DFT-PBEsol gives a (101̄0)-oriented film of AsPdRh (film thickness ~11 Å, plane indexed on the ordered lattice) a lattice constant a of 3.663 Å, a lattice constant b of 6.424 Å, a mean distance to the nearest neighbour of 2.435 Å and a height between the outermost atoms of 9.607 Å.
DFT-r2SCAN gives In substituting for Mo in MoIr3 (P63/mmc) (1 in 6) a lattice constant a of 5.524 Å, a lattice constant c of 4.425 Å, a mean distance from the doped site to its 12 nearest neighbours of 2.795 Å and a change in volume per atom of 1.131 %.
DFT-r2SCAN gives substitutional O on the N site (O_{N}) (next to 1 Al and 3 Ga) in AlGa₃N₂P₂ (P3m1, trigonal) (1 in every 8 substituted) a lattice constant a of 3.560 Å, a lattice constant c of 11.50 Å, a mean distance from the doped site to its 4 nearest neighbours of 2.142 Å and a change in volume per atom of 1.573 %.
DFT-r2SCAN gives substitutional Mo on the vanadium site (Mo_{V}) in Ga₂O₄V (Imma, orthorhombic) (1 in every 4 substituted) a lattice constant a of 5.761 Å, a lattice constant b of 6.070 Å, a lattice constant c of 8.520 Å, a mean distance from the doped site to its 6 nearest neighbours of 2.122 Å and a change in volume per atom of 2.199 %.
DFT-PBEsol predicts that N substituting for O (next to 4 Er) in Er2Sn2O7 (Fd-3m) (1 in 28) has a lattice constant a of 10.34 Å, a mean distance from the doped site to its 4 nearest neighbours of 2.227 Å and a change in volume per atom of -0.044 %.
DFT-HSE06 gives Sr2Sc2O5 (C2/m) a lattice constant a of 11.53 Å, a lattice constant b of 4.126 Å, a lattice constant c of 6.095 Å, a density of 4.300 g/cm³, a mean distance to the nearest neighbour of 2.109 Å and a β of the conventional cell of 113.2 °.
DFT-HSE06 gives defect chalcopyrite Al₂Te₄Zn a lattice constant a of 6.037 Å and a lattice constant c of 11.87 Å. In experiments on it, a = 5.904, c = 12.05 Å (defect chalcopyrite, 298 K, structure uncertain).
DFT-r2SCAN predicts that Au₃GaMg₄ (P4/mmm, tetragonal) has a lattice constant a of 3.258 Å and a lattice constant c of 13.43 Å.
DFT-PBEsol gives La₄MnOSe₆ (P6₃mc, hexagonal) a lattice constant a of 9.655 Å and a lattice constant c of 7.006 Å. Measurements on it find a = 9.76, c = 7.072 Å (diffraction).
DFT-r2SCAN gives a two-dimensional (2D) nanosheet of At (remark: doubtful: the k-mesh, or the interpolation on it, may be too coarse) a lattice constant a of 4.490 Å and a lattice constant b of 10.41 Å.
r2SCAN+D3(BJ) predicts that In3GaSe4 (P3m1) has a lattice constant a of 3.951 Å and a lattice constant c of 16.72 Å.
DFT-PBEsol gives substitutional Ce on the Nb site (Ce_{Nb}) in LiNbO₂ (P6₃/mmc, hexagonal) (1 in every 8 substituted) a lattice constant a of 2.948 Å, a lattice constant c of 10.41 Å, a mean distance from the doped site to its 6 nearest neighbours of 2.272 Å and a change in volume per atom of 4.220 %.
DFT-PBEsol predicts that substitutional Co on the In site (Co_{In}) in thortveitite-type Ge₂In₂O₇ (1 in every 6 substituted) has a lattice constant a of 6.607 Å, a lattice constant b of 8.757 Å and a lattice constant c of 4.925 Å.
DFT-r2SCAN gives In₃Sc₂ (P4/m, tetragonal) a lattice constant a of 7.161 Å, a lattice constant c of 4.406 Å, a density of 6.385 g/cm³, a mean distance to the nearest neighbour of 3.040 Å and a shortest distance between two atoms of 3.024 Å.
DFT-r2SCAN predicts that substitutional Mo on the vanadium site (Mo_{V}) (8-fold site) in Ru₅V₃ (Pbam, orthorhombic) (1 in every 12 substituted) has a lattice constant a of 5.217 Å, a lattice constant b of 10.09 Å, a lattice constant c of 4.125 Å, a mean distance from the doped site to its 8 nearest neighbours of 2.549 Å and a change in volume per atom of 0.887 %.
DFT-PBEsol gives Gd₃InO₆ (R3̄, rhombohedral) a lattice constant a of 9.613 Å and a lattice constant c of 11.11 Å.
DFT-r2SCAN gives Mg₂SSe₄Zn₃ (R3m, rhombohedral) a lattice constant a of 4.035 Å and a lattice constant c of 49.81 Å.
DFT-PBEsol predicts that substitutional Ge on the As site (Ge_{As}) (next to 2 Al and 2 Ga) in AlAs₃Ga₂ (I4̄m2, tetragonal) (6.67% Ge-doped, under -1.2% (001) epitaxial strain) has a lattice constant a of 3.963 Å, a lattice constant c of 17.33 Å, a mean distance from the doped site to its 4 nearest neighbours of 2.428 Å and a change in volume per atom of 0.254 %.
DFT-r2SCAN predicts that Ru3Al2B2 (Cmmm) has a lattice constant a of 3.025 Å, a lattice constant b of 17.65 Å, a lattice constant c of 2.917 Å, a density of 8.079 g/cm³, a mean distance to the nearest neighbour of 2.242 Å and a shortest distance between two atoms of 1.804 Å.
DFT-r2SCAN predicts that substitutional Zn on the Pt site (Zn_{Pt}) (site 2 of 2) in FePt₃ (P4/mmm, tetragonal) (1 in every 24 substituted) has a lattice constant a of 3.909 Å, a lattice constant c of 3.821 Å, a mean distance from the doped site to its 12 nearest neighbours of 2.727 Å and a change in volume per atom of -0.343 %.
DFT-r2SCAN predicts that substitutional Zr on the In site (Zr_{In}) in D022 InPd₃ (1 in every 8 substituted) has a lattice constant a of 4.102 Å, a lattice constant c of 7.612 Å, a mean distance from the doped site to its 12 nearest neighbours of 2.812 Å and a change in volume per atom of 0.205 %.
DFT-r2SCAN gives substitutional Bi on the Si site (Bi_{Si}) (3-fold site) in Ba₂Si (P31m, trigonal) (1 in every 9 substituted) a lattice constant a of 8.824 Å, a lattice constant c of 5.206 Å, a mean distance from the doped site to its 3 nearest neighbours of 3.443 Å and a change in volume per atom of 2.115 %.
DFT-r2SCAN gives substitutional Si on the Te site (Si_{Te}) in CdTe (1 in every 16 substituted) a lattice constant a of 6.519 Å, a mean distance from the doped site to its 4 nearest neighbours of 2.561 Å and a change in volume per atom of -1.725 %.
DFT-r2SCAN predicts that substitutional Ge on the Mg site (Ge_{Mg}) in B₄Mg (Pnma, orthorhombic) (1 in every 8 substituted) has a lattice constant a of 5.429 Å, a lattice constant b of 4.392 Å, a lattice constant c of 7.518 Å, a mean distance from the doped site to its 5 nearest neighbours of 2.478 Å and a change in volume per atom of 0.929 %.